According to PET-OMat-S (machine-learned potential), ordered AgZnAl0.5Ga0.5Te3 [P1] has a volume per atom of 31.0 Å^3/atom. According to TPSSh, CsKLiAlH6 [F-43m] has a volume per atom of 13.2 Å^3/atom. According to PBEsol, Ba2C2Br [C2/c] has a volume per atom of 26.8 Å^3/atom. According to PBEsol, CeAgGe [P63mc] has a volume per atom of 21.6 Å^3/atom. When it is measured, the volume is 22.98 Å³/atom (diffraction). According to PBEsol, MgOsO4 [P2/c] has a volume per atom of 10.9 Å^3/atom. According to vdW-DF2, V2Se3SH2 [Pm] has a volume per atom of 16.5 Å^3/atom. According to PET-OMAD-S (machine-learned potential), ScSbS2 [C2/c] has a volume per atom of 22.9 Å^3/atom. At the r2SCAN level, YNi3Tl2 [Cmmm] shows a volume per atom of 17.9 Å^3/atom. At the PET-MAD-S 1.6+D3(BJ) (machine-learned potential) level, MgTe [R-3m] shows a volume per atom of 32.3 Å^3/atom. In experiments on MgTe (P63mc), the volume is 32.42 Å³/atom (diffraction). According to SevenNet-l3i5+D3(BJ) (machine-learned potential), RbKMnF6 [F-43m] has a volume per atom of 16.7 Å^3/atom. At the r2SCAN level, Fe6ZnGe [P4/mmm] shows a volume per atom of 12.0 Å^3/atom. According to LDA, Te [Pm-3m] has a volume per atom of 30.7 Å^3/atom. Measurements on Te (P3221) find a volume of 33.77 Å³/atom (diffraction). According to r2SCAN, NiPtAl [Pnma] has a volume per atom of 13.0 Å^3/atom. According to r2SCAN, Cu2Pd5 [C2/m] has a volume per atom of 14.1 Å^3/atom. At the SG4 level, RhPt2Al4 [C2/m] shows a volume per atom of 15.0 Å^3/atom. At the r2SCAN level, beta-PbO2 shows a volume per atom of 14.2 Å^3/atom. Measurements on it find a volume of 13.88 Å³/atom (diffraction). At the PBEsol level, Pd3Sn [I4/mmm] shows a volume per atom of 15.7 Å^3/atom. Measurements on Pd3Sn (Pm-3m) find a volume of 15.71 Å³/atom (diffraction). According to optPBE-vdW, Hg8Se3STe4 [C2] has a volume per atom of 33.7 Å^3/atom. At the r2SCAN level, Ta3MoRu10Co2 [I4/mmm] shows a volume per atom of 14.0 Å^3/atom. According to r2SCAN, Ti3Ag [P4/nmm] has a volume per atom of 17.2 Å^3/atom. In the lab, Ti3Ag (P4/mmm) shows a volume of 17.31 Å³/atom (diffraction). At the r2SCAN level, LuScGe2 [Pm] shows a volume per atom of 20.0 Å^3/atom. At the PBEsol level, GaSiGe2C3N [Pm] shows a volume per atom of 11.4 Å^3/atom. According to r²SCAN-L, SnGeCSi5 [P222] has a volume per atom of 19.0 Å^3/atom. According to PBEsol, La2OSe2 [Cmcm] has a volume per atom of 23.9 Å^3/atom.